Calculated properties

Ge1 Si5 Ta3 (Cm, No. 8), on the lattice of W3GeSi5 | PBE | density of states N(E) averaged over approximately EF ± 0.2 eV: 0.270 states/eV per atom
Mg1 O3 Zn2 (F222, No. 22) | RPBE | calculated VBM–CBM gap: 1.49 eV [expt.: Mg1 O3 Zn2 (alloy, P63mc): band gap 3.99 eV (film, optical transmission)]
Hf1 O4 W1 (Pmn2_1, No. 31), on the lattice of WTiO4 | HSE03 (remark: doubtful: the step to a band edge, which was taken from another method's bands, may not hold here) | calculated VBM–CBM gap: 0.00 eV
BaGe (barium monogermanide) (Cmcm, No. 63), -2% uniaxial strain along [001] | PBEsol | density of states at the Fermi energy: 0.391 states/eV per atom | strain energy per atom: 2.458 meV atom⁻¹ | uniaxial stress (tension positive): -1.177 GPa